crystal	symmetry	system	method	remark	result	lab value
beta-Ga2Se3	Cc, no. 9	-	DFT-PBEsol	-	Voigt–Reuss–Hill shear modulus 21.76 GPa; E_Hill 53.40 GPa; isotropic Poisson ratio (VRH) 0.227; polycrystalline P-wave velocity 3.473 km s⁻¹; polycrystalline transverse sound velocity 2.064 km s⁻¹	Ga2Se3 (F-43m): Young's modulus 60.5 GPa (Berkovich nanoindentation)
La2HfN	Immm	-	PET-OMat-S (machine-learned potential)	-	Voigt–Reuss–Hill shear modulus 25.98 GPa; E_Hill 65.56 GPa; isotropic Poisson ratio (VRH) 0.262; polycrystalline P-wave velocity 3.263 km s⁻¹; polycrystalline transverse sound velocity 1.853 km s⁻¹; Debye temperature from elastic constants 207.5 K	-
Al2NbTi	P4/mmm, no. 123	-	PET-OMAD-S (machine-learned potential)	-	Voigt–Reuss–Hill shear modulus 62.38 GPa; E_Hill 159.2 GPa; elastic modulus C11 150.8 GPa; elastic modulus C12 114.7 GPa; elastic modulus C13 84.14 GPa; elastic modulus C33 198.9 GPa	-
BrI7O2W2	P1, no. 1	-	rVV10	-	Voigt–Reuss–Hill shear modulus 16.24 GPa; E_Hill 41.40 GPa; frequency of the highest optical mode at Γ in the computed cell 776.9 1/cm; mixing energy relative to WOBr4 and WOI4 in the I4 structure 0.885 meV atom⁻¹; isotropic Poisson ratio (VRH) 0.275	-
Be4O3S	P-43m, no. 215	-	SevenNet-l3i5+D3(BJ) (machine-learned potential)	-	Voigt–Reuss–Hill shear modulus 108.7 GPa; E_Hill 263.4 GPa; frequency of the highest optical mode at Γ in the computed cell 980.0 1/cm; mixing energy relative to BeS and BeO in the F-43m structure 238.6 meV atom⁻¹; isotropic Poisson ratio (VRH) 0.212; polycrystalline P-wave velocity 9.932 km s⁻¹	-
Rh2SnY	I4/mmm, no. 139	-	PET-MAD-S 1.6 (machine-learned potential)	doubtful: it relaxed to a cell whose proportions differ from the given one's by over 8%	Voigt–Reuss–Hill shear modulus 26.83 GPa; E_Hill 75.77 GPa; elastic modulus C11 203.5 GPa; elastic modulus C12 86.71 GPa; elastic modulus C13 138.2 GPa; elastic modulus C33 155.6 GPa	-
SbZn2Zr	I-4m2, no. 119	-	MACE-MPA-0 (machine-learned potential)	-	Voigt–Reuss–Hill shear modulus 61.82 GPa; E_Hill 153.6 GPa; elastic modulus C11 163.7 GPa; elastic modulus C12 90.35 GPa; elastic modulus C13 50.30 GPa; elastic modulus C33 186.4 GPa	-
Al2Ga4N3P3	C222, no. 21	-	MACE-MPA-0 (machine-learned potential)	-	Voigt–Reuss–Hill shear modulus 41.81 GPa; E_Hill 109.1 GPa; isotropic Poisson ratio (VRH) 0.305; Vickers hardness (empirical model) 6.314 GPa; polycrystalline P-wave velocity 5.992 km s⁻¹; polycrystalline transverse sound velocity 3.174 km s⁻¹	-
CSi2Sn	Fmm2, no. 42	-	DFT-PBEsol	-	Voigt–Reuss–Hill shear modulus 51.79 GPa; E_Hill 130.9 GPa; isotropic Poisson ratio (VRH) 0.264; polycrystalline P-wave velocity 6.292 km s⁻¹; polycrystalline transverse sound velocity 3.564 km s⁻¹; Debye temperature from elastic constants 442.0 K	-
MgNbCu4	F-43m	-	PET-MAD-S 1.6 (machine-learned potential)	-	Voigt–Reuss–Hill shear modulus 59.43 GPa; E_Hill 156.0 GPa; elastic modulus C11 189.6 GPa; elastic modulus C12 113.6 GPa; elastic modulus C44 80.20 GPa; isotropic Poisson ratio (VRH) 0.313	-
Mn3Pb	Cmcm, no. 63	-	DFT-r2SCAN	doubtful	Voigt–Reuss–Hill shear modulus 41.33 GPa; E_Hill 100.3 GPa; isotropic Poisson ratio (VRH) 0.213; polycrystalline P-wave velocity 3.641 km s⁻¹; polycrystalline transverse sound velocity 2.198 km s⁻¹; Debye temperature from elastic constants 275.8 K	-
AlCuNbNi	F-43m, no. 216	-	PET-OMAD-S (machine-learned potential)	-	Voigt–Reuss–Hill shear modulus 41.76 GPa; E_Hill 115.3 GPa; elastic modulus C11 191.6 GPa; elastic modulus C12 146.3 GPa; elastic modulus C44 62.91 GPa; isotropic Poisson ratio (VRH) 0.381	-
AuGe2P4Si	Fmm2, no. 42	-	SevenNet-0 (machine-learned potential)	doubtful: the cell is unstable against strain in DFT	Voigt–Reuss–Hill shear modulus 10.81 GPa; E_Hill 30.52 GPa; isotropic Poisson ratio (VRH) 0.412; polycrystalline P-wave velocity 3.851 km s⁻¹; polycrystalline transverse sound velocity 1.489 km s⁻¹; Debye temperature from elastic constants 182.1 K	-
OPbSnSr2	P4/mmm, no. 123	-	DFT-HSE06	-	Voigt–Reuss–Hill shear modulus 28.11 GPa; E_Hill 71.02 GPa; isotropic Poisson ratio (VRH) 0.263; polycrystalline P-wave velocity 3.661 km s⁻¹; polycrystalline transverse sound velocity 2.076 km s⁻¹; Debye temperature from elastic constants 231.0 K	-
In3GaTeSeS2	Cm	-	PET-OMat-S+D3(BJ) (machine-learned potential)	-	Voigt–Reuss–Hill shear modulus 14.07 GPa; E_Hill 36.08 GPa; frequency of the highest optical mode at Γ in the computed cell 295.1 1/cm; mixing energy relative to Ga4TeSeS2 and In4TeSeS2 in the Cm structure -1.809 meV atom⁻¹; isotropic Poisson ratio (VRH) 0.282	-
GeSiSn2	Cm, no. 8	-	PET-MAD-S 1.6 (machine-learned potential)	-	Voigt–Reuss–Hill shear modulus 25.43 GPa; E_Hill 66.53 GPa; isotropic Poisson ratio (VRH) 0.308; polycrystalline P-wave velocity 3.850 km s⁻¹; polycrystalline transverse sound velocity 2.027 km s⁻¹; Debye temperature from elastic constants 238.4 K	-
rhombohedral BaO3Ti	R3m, no. 160	under 5 GPa	DFT-r2SCAN	doubtful: two programs disagree under PBEsol	Voigt–Reuss–Hill shear modulus 75.08 GPa; E_Hill 193.4 GPa; isotropic Poisson ratio (VRH) 0.288; polycrystalline P-wave velocity 6.381 km s⁻¹; polycrystalline transverse sound velocity 3.483 km s⁻¹; Debye temperature from elastic constants 498.1 K	BaO3Ti (P4mm) at ambient pressure: shear modulus 37 GPa (298 K), Young's modulus 105 GPa (ceramic, poled, typical value), Poisson's ratio 0.3 (ceramic, approximate value), longitudinal speed of sound 5.5 km/s, transverse speed of sound 3160 m/s, or 3.16 km/s (298 K, poled ceramic, constant D (piezoelectrically stiffened))
CSi6Sn	P3m1, no. 156	-	PET-MAD-S 1.6 (machine-learned potential)	-	Voigt–Reuss–Hill shear modulus 47.20 GPa; E_Hill 120.2 GPa; elastic modulus C11 134.0 GPa; elastic modulus C12 55.75 GPa; elastic modulus C13 51.23 GPa; elastic modulus C33 228.2 GPa	-
Hf4PdZn	Cmmm, no. 65	-	MACE-MPA-0 (machine-learned potential)	-	Voigt–Reuss–Hill shear modulus 51.83 GPa; E_Hill 136.7 GPa; isotropic Poisson ratio (VRH) 0.318; polycrystalline P-wave velocity 3.948 km s⁻¹; polycrystalline transverse sound velocity 2.038 km s⁻¹; Debye temperature from elastic constants 251.8 K	-
B2HfO6Sr	R-3c, no. 167	-	SevenNet-l3i5 (machine-learned potential)	-	Voigt–Reuss–Hill shear modulus 40.19 GPa; E_Hill 106.4 GPa; elastic modulus C11 211.4 GPa; elastic modulus C12 69.02 GPa; elastic modulus C13 65.89 GPa; elastic modulus C33 117.6 GPa	-
Ba4ClSbTe2	I4/mmm, no. 139	-	SevenNet-l3i5 (machine-learned potential)	-	Voigt–Reuss–Hill shear modulus 9.61 GPa; E_Hill 25.78 GPa; elastic modulus C11 59.15 GPa; elastic modulus C12 11.08 GPa; elastic modulus C13 13.10 GPa; elastic modulus C33 51.68 GPa	-
CdHg2Mn2O5	R3m	-	CHGNet 0.3.0 (machine-learned potential)	-	Voigt–Reuss–Hill shear modulus 13.19 GPa; E_Hill 37.63 GPa; elastic modulus C11 104.1 GPa; elastic modulus C12 73.88 GPa; elastic modulus C13 73.14 GPa; elastic modulus C33 121.9 GPa	-
Al3RhRu3Ti	Amm2, no. 38	-	MACE-MPA-0 (machine-learned potential)	-	Voigt–Reuss–Hill shear modulus 124.2 GPa; E_Hill 311.7 GPa; isotropic Poisson ratio (VRH) 0.254; polycrystalline P-wave velocity 6.864 km s⁻¹; polycrystalline transverse sound velocity 3.940 km s⁻¹; Debye temperature from elastic constants 542.3 K	-
NbTa2W3	Amm2, no. 38	-	PET-MAD-S 1.6 (machine-learned potential)	-	Voigt–Reuss–Hill shear modulus 70.72 GPa; E_Hill 187.1 GPa; isotropic Poisson ratio (VRH) 0.323; polycrystalline P-wave velocity 4.055 km s⁻¹; polycrystalline transverse sound velocity 2.073 km s⁻¹; Debye temperature from elastic constants 269.3 K	-
Ca2MgO3	P-3m1, no. 164	-	SevenNet-0 (machine-learned potential)	-	Voigt–Reuss–Hill shear modulus 67.90 GPa; E_Hill 170.8 GPa; elastic modulus C11 202.8 GPa; elastic modulus C12 78.76 GPa; elastic modulus C13 65.95 GPa; elastic modulus C33 233.1 GPa	-
VP4	C2/m	-	PET-OMat-S (machine-learned potential)	-	Voigt–Reuss–Hill shear modulus 78.54 GPa; E_Hill 187.9 GPa; isotropic Poisson ratio (VRH) 0.196; polycrystalline P-wave velocity 7.508 km s⁻¹; polycrystalline transverse sound velocity 4.616 km s⁻¹; Debye temperature from elastic constants 605.0 K	-
AsF6Fe	R-3, no. 148	-	MACE-MPA-0 (machine-learned potential)	not the ground state; doubtful: it relaxed to a cell whose proportions differ from the given one's by over 8%	Voigt–Reuss–Hill shear modulus 39.59 GPa; E_Hill 100.9 GPa; elastic modulus C11 125.5 GPa; elastic modulus C12 38.38 GPa; elastic modulus C13 60.09 GPa; elastic modulus C33 103.9 GPa	-
Sr6SnO8	Fm-3m	-	rigid-ion Morse (force field)	-	Voigt–Reuss–Hill shear modulus 41.50 GPa; E_Hill 104.3 GPa; elastic modulus C11 142.1 GPa; elastic modulus C12 36.25 GPa; elastic modulus C44 35.26 GPa; isotropic Poisson ratio (VRH) 0.257	-
MoNi2W	Pm, no. 6	-	EAM (force field)	-	Voigt–Reuss–Hill shear modulus 69.52 GPa; E_Hill 181.6 GPa; isotropic Poisson ratio (VRH) 0.306; polycrystalline P-wave velocity 4.577 km s⁻¹; polycrystalline transverse sound velocity 2.421 km s⁻¹; Debye temperature from elastic constants 335.1 K	-
HfAu2Zn	P4/mmm	-	MACE-MPA-0 (machine-learned potential)	-	Voigt–Reuss–Hill shear modulus 35.53 GPa; E_Hill 96.77 GPa; elastic modulus C11 138.3 GPa; elastic modulus C12 109.7 GPa; elastic modulus C13 102.6 GPa; elastic modulus C33 143.2 GPa	-
F6LiRbTe	P312, no. 149	-	DFT-PBEsol	-	Voigt–Reuss–Hill shear modulus 6.93 GPa; E_Hill 18.88 GPa; elastic modulus C11 35.23 GPa; elastic modulus C12 25.28 GPa; elastic modulus C13 14.72 GPa	-
BaSb2Bi	C2/m	-	PET-OMat-S (machine-learned potential)	-	Voigt–Reuss–Hill shear modulus 11.65 GPa; E_Hill 30.59 GPa; frequency of the highest optical mode at Γ in the computed cell 146.1 1/cm; isotropic Poisson ratio (VRH) 0.313; polycrystalline P-wave velocity 2.569 km s⁻¹; polycrystalline transverse sound velocity 1.341 km s⁻¹	-